Computed values

Task: estimate the PBE result for Zr3Si2GeN8 (C2).
Answer: electron effective mass 0.71 m_e

Q: What does PBE+D3(BJ) give for a N atom occupying an O lattice site (N_O) in montroydite (HgO) (1/16 substitution)?
A: The substitution energy is 3.47 eV.

Q: What does LDA give for the (010) surface of Ga3PAs2 (Imm2) (thickness t = 11.8 Å)?
A: The ionization potential is 5.02 eV.

Task: estimate the PET-OMAD-S (machine-learned potential) result for Ti3TaNb2C6 (titanium tantalum niobium carbide) (P2/m).
Answer: formation energy -0.84 eV/atom

Task: estimate the PET-OMat-S (machine-learned potential) result for MgZnSe2 (P63mc).
Answer: formation energy -0.97 eV/atom

Q: What does PBEsol give for a 2D sheet of Ta3NbS8 (tantalum niobium sulfide)?
A: The mean distance to the nearest neighbour is 2.456 Å, the height between the outermost atoms is 3.132 Å, the lattice constant a is 6.600 Å, the mean distance from Ta to its 6 nearest neighbours is 2.459 Å and the mean distance from Nb to its 6 nearest neighbours is 2.466 Å.

Task: estimate the optB86b-vdW result for C15 Au2Na.
Answer: density of states within about 0.4 eV of the Fermi level 0.261 states/eV per atom

Q: What does PBEsol give for VYSi2S2 (P4mm)?
A: The magnetic moment is 0.04 μB/atom.

Task: estimate the LDA result for the (11-20) surface of CdSiN2 (R3m) (thickness t = 9.5 Å).
Answer: ionization potential 5.40 eV

Task: estimate the PBEsol0 result for a neutral O interstitial defect (O_i) in CdZnTe2 (cadmium zinc telluride) (P-4m2) (calculated in a cell of 32 atoms).
Answer: calculated widest gap near the Fermi level 2.488 eV and calculated gap between filled and empty levels 2.488 eV

Task: estimate the SCAN result for the (100) surface of InGa2Al2P5 (indium gallium aluminum phosphide) (Imm2) (thickness t = 3.9 Å).
Answer: electron affinity 3.68 eV

Q: What does PBEsol give for chalcopyrite AlCuSe2?
A: The volume is 21.3 Å³/atom.
Measurements on AlCuSe2 (I-42d) find a volume of 21.54 Å³/atom (diffraction).

Task: estimate the HSE06@PBE result for the (0001) surface of beta-Si3N4 (P63/m) (thickness t = 4.4 Å).
Answer: electron affinity 4.15 eV
In the lab, Si3N4 (amorphous) shows an electron affinity of 2.1 eV.

Q: What does PBE give for SnGe2Si7 (P1)?
A: The volume is 22.4 Å³/atom.

Q: What does PBEsol give for FePtPd2Ni2 intermetallic (C2)?
A: The magnetic moment is 0.87 μB/atom.

Q: What does PBEsol give for the (110) surface of LiBeIrCu intermetallic (F-43m) (thickness t = 3.9 Å) (remark: doubtful)?
A: The density of states within about 0.2 eV of the Fermi level is 0.368 states/eV per atom.

Q: What does r²SCAN give for Sn3K8SiO12 (Pm)?
A: The volume is 16.6 Å³/atom.

Q: What does PET-OMAD-S (machine-learned potential) give for Al2In3BN6 (P31m)?
A: The bulk modulus is 169 GPa.

Task: estimate the PBEsol result for La substituting for Sr in SrAl4 (I4/mmm) (1 in 5).
Answer: density of states within about 0.4 eV of the Fermi level 0.335 states/eV per atom

Q: What does r²SCAN give for a (001) film of Co2CuAl (about 8 Å thick (on the ordered crystal's own axes), with Ti for the outermost Al) (remark: doubtful)?
A: The work function is 4.53 eV.

Task: estimate the PBE result for the (100) surface of TiSi (titanium silicide) (Cmmm) (thickness t = 9.1 Å).
Answer: work function 3.85 eV

Task: estimate the PBE result for FeB-type NiY (remark: doubtful: it includes the strain energy of another functional's geometry).
Answer: formation energy -0.44 eV/atom

Q: What does HSE06@PBE give for the (001) surface of RbLiF2 (C2/c) (11.6 Å film)?
A: The calculated band gap is 7.08 eV.

Task: estimate the PET-OMat-S (machine-learned potential) result for a Mn atom occupying a Si lattice site (Mn_Si) (next to 4 Si) in Si5C3 (P-43m) (1/20 substitution).
Answer: substitution energy 2.48 eV